DFT results

| formula | space group | case | theory | result | measured |
|---|---|---|---|---|---|
| B2AsSb | R3m | under biaxial strain of +3% in the (11-20) plane | DFT (PBEsol) | lattice constant a 3.618 Å; lattice constant c 17.93 Å; density 5.457 g/cm³; mean distance to the nearest neighbour 2.149 Å; shortest distance from B to its first shell of neighbours 2.103 Å; longest distance from B to its first shell of neighbours 2.339 Å | - |
| hexagonal MoP | - | - | DFT (PBEsol) | lattice constant a 3.208 Å; lattice constant c 3.171 Å; density 7.458 g/cm³; mean distance to the nearest neighbour 2.438 Å; shortest distance from Mo to its first shell of neighbours 2.438 Å; longest distance from Mo to its first shell of neighbours 2.438 Å | a = 3.23 Å (hP2), density = 7.5 g/cm³ |
| zinc-blende GaAs | - | - | DFT (PBEsol) | lattice constant a 5.661 Å; density 5.297 g/cm³; mean distance to the nearest neighbour 2.451 Å | a = 5.653 Å (zincblende, 300 K), density = 5.3 g/cm³ (298 K) |
| MoCu | P4/mmm | - | DFT (PBEsol) | lattice constant a 2.555 Å; lattice constant c 4.085 Å; density 9.935 g/cm³; mean distance to the nearest neighbour 2.555 Å | - |
| Li2CaGeO4 | I-42m | +3% biaxial strain in the (001) plane | DFT (PBEsol) | lattice constant a 5.273 Å; lattice constant c 6.328 Å; density 3.597 g/cm³; mean distance to the nearest neighbour 1.918 Å; shortest distance from O to its first shell of neighbours 1.779 Å; longest distance from O to its first shell of neighbours 1.994 Å | unstrained Li2CaGeO4 (I-42m): a = 5.141, c = 6.595 Å (diffraction) |
| fluorite-type Sn2Pt | - | - | DFT (PBEsol) | lattice constant a 6.458 Å; density 10.67 g/cm³; mean distance to the nearest neighbour 2.796 Å | a = 6.42 Å (fluorite, 298 K) |
| rorisite (CaFCl) | - | - | DFT (PBEsol) | lattice constant a 3.845 Å; lattice constant c 6.755 Å; density 3.144 g/cm³; mean distance to the nearest neighbour 2.531 Å; shortest distance from Ca to its first shell of neighbours 2.333 Å; longest distance from Ca to its first shell of neighbours 2.333 Å | a = 3.9 Å (PbFCl type) |
| rutile GeO2 | - | initial structure: rutile | DFT (PBEsol) | lattice constant a 4.430 Å; lattice constant c 2.886 Å; density 6.136 g/cm³; mean distance to the nearest neighbour 1.885 Å; shortest distance from Ge to another atom 1.885 Å | a = 4.39, c = 2.86 Å (rutile), density = 6.239 g/cm³ (α, tetragonal, 293 K) |
| K2Te | Fm-3m | - | DFT (PBEsol) | lattice constant a 8.100 Å; density 2.572 g/cm³; mean distance to the nearest neighbour 3.507 Å | a = 8.168 Å (antifluorite), density = 2.52 g/cm³ (fluorite, pycnometric) |
| zinc-blende BAs | - | at 4 GPa | DFT (PBEsol) | lattice constant a 4.726 Å; density 5.395 g/cm³; mean distance to the nearest neighbour 2.046 Å; shortest distance from As to its first shell of neighbours 2.046 Å; longest distance from As to its first shell of neighbours 2.046 Å; change in volume -2.667 % | BAs (F-43m) at ambient pressure: a = 4.779 Å (powder, 300 K, X-ray diffraction), density = 5.22 g/cm³ |
| cubic Rb2Se | - | at 1 GPa | DFT (PBEsol) | lattice constant a 7.798 Å; density 3.500 g/cm³; mean distance to the nearest neighbour 3.377 Å; shortest distance from Rb to its first shell of neighbours 3.377 Å; longest distance from Rb to its first shell of neighbours 3.377 Å; change in volume -5.546 % | Rb2Se (Fm-3m) at ambient pressure: a = 8.01 Å (quoted from the D'Ans-Lax handbook); Rb2Se (cubic, Fm-3m) at ambient pressure: density = 3.22 g/cm³ (298 K) |
| beta1-Ni3Si | - | at 6 GPa | DFT (PBEsol) | lattice constant a 3.434 Å; density 8.373 g/cm³; mean distance to the nearest neighbour 2.428 Å; shortest distance from Ni to its first shell of neighbours 2.428 Å; longest distance from Ni to its first shell of neighbours 2.428 Å; change in volume -2.335 % | Ni3Si (cubic, Pm-3m) at ambient pressure: density = 7.9 g/cm³; Ni3Si (L1_2, Pm-3m) at ambient pressure: a = 3.5 Å |
| B20 AlPt | P213 | - | DFT (PBEsol) | lattice constant a 4.868 Å; density 12.78 g/cm³; mean distance to the nearest neighbour 2.596 Å; shortest distance from Al to its first shell of neighbours 2.596 Å; longest distance from Al to its first shell of neighbours 2.613 Å | a = 4.864 Å (cubic chiral B20 (FeSi type), 300 K, powder XRD), density = 12.8 g/cm³ (X-ray) |
| NaSbF6 | Fm-3m | - | r2SCAN meta-GGA | lattice constant a 8.274 Å; density 3.034 g/cm³; mean distance to the nearest neighbour 1.936 Å | a = 8.201 Å (cubic, single crystal) |
| LiNbO2 | P63/mmc | - | DFT (PBEsol) | lattice constant a 2.891 Å; lattice constant c 10.39 Å; density 5.821 g/cm³; mean distance to the nearest neighbour 2.110 Å; shortest distance from Nb to its first shell of neighbours 2.125 Å; longest distance from Nb to its first shell of neighbours 2.125 Å | a = 2.906, c = 10.447 Å (hexagonal, X-ray powder diffraction) |
| MgGeN2 | P3m1 | - | DFT (PBEsol) | lattice constant a 3.209 Å; lattice constant c 5.369 Å; density 4.333 g/cm³; mean distance to the nearest neighbour 1.875 Å; shortest distance from Mg to its first shell of neighbours 1.988 Å; longest distance from Mg to its first shell of neighbours 2.149 Å | MgGeN2 (Pna21): density = 4.41 g/cm³ (X-ray density, X-ray powder diffraction) |